First-principles data

GW (G0W0@PBE) run on cubic CaO₃Ti (Pm-3m, No. 221) finished: calculated smallest direct gap = 3.802 eV; vs experiment: CaO3Ti (orthorhombic perovskite, Pnma): smallest direct gap = 3.5 eV (Gamma-Gamma, approximate)
HSE06@PBE run on cubic perovskite PbSnO3 (Pm-3m), on the lattice of CaSnO3 finished: calculated smallest direct gap = 4.148 eV; vs experiment: unstrained PbSnO3 (Fd-3m): band gap = 2.8 eV (powder, UV-vis diffuse reflectance)
PBE+D3 run on xanthoconite (Ag₃AsS₃), -1% uniaxial strain along [001] finished: calculated smallest direct gap = 1.741 eV; vs experiment: unstrained Ag3AsS3 (R3c): smallest direct gap = 2.17 eV (optical absorption)
optB88-vdW run on B₂CaO₆Sn (R-3, No. 148), at 12 GPa finished: calculated smallest direct gap = 4.585 eV
PBE0@PBE run on MgPbSSe (Pmm2, No. 25), on the lattice of PbCdSSe finished: calculated smallest direct gap = 3.027 eV
HSEsol run on anatase (O₂Ti), +2% uniaxial strain along [110], other dimensions held finished: calculated smallest direct gap = 3.772 eV; vs experiment: unstrained O2Ti (anatase, I41/amd): smallest direct gap = 3.98 eV (experiment quoted from earlier work)
DFT (LDA) run on Ge₃Si₂Sn (I-4m2, No. 119) (remark: doubtful: the gap is so narrow that the bands may be crossed or inverted) finished: calculated smallest direct gap = 0.145 eV
HSE06@PBE run on C₆Si₅Sn (P3m1, No. 156) finished: calculated smallest direct gap = 3.450 eV
DFT (LDA) run on GeO₂Pt (P4mm, No. 99) finished: calculated smallest direct gap = 0.842 eV
HSE06+D3(BJ) run on Cs6OBr4 (R-3c), +1.6% biaxial strain in the (0001) plane finished: calculated smallest direct gap = 2.846 eV
GLLB-SC run on ordered Ga₀.₅Al₀.₅N (P3m1, No. 156), +2% uniaxial strain along [1-100], other dimensions held finished: calculated smallest direct gap = 3.953 eV
DFT-PBEsol run on TeZn (P6₃mc, No. 186), -0.75% uniaxial strain along [11-20] finished: calculated smallest direct gap = 1.263 eV; vs experiment: unstrained TeZn (F-43m): band gap = 2.26 eV
PW91 run on O₄SiTi (Pmma, No. 51), +2.25% biaxial strain in the (001) plane finished: calculated smallest direct gap = 3.283 eV
DFT (LDA) run on AlBP₂ (P3m1, No. 156) finished: calculated smallest direct gap = 0.893 eV
r2SCAN+D3(BJ) run on ordered Sn₀.₅Si₀.₅O₂ (P6₃, No. 173) finished: calculated smallest direct gap = 3.837 eV
r2SCAN+rVV10 run on H2SeO4 (P212121) finished: calculated smallest direct gap = 4.260 eV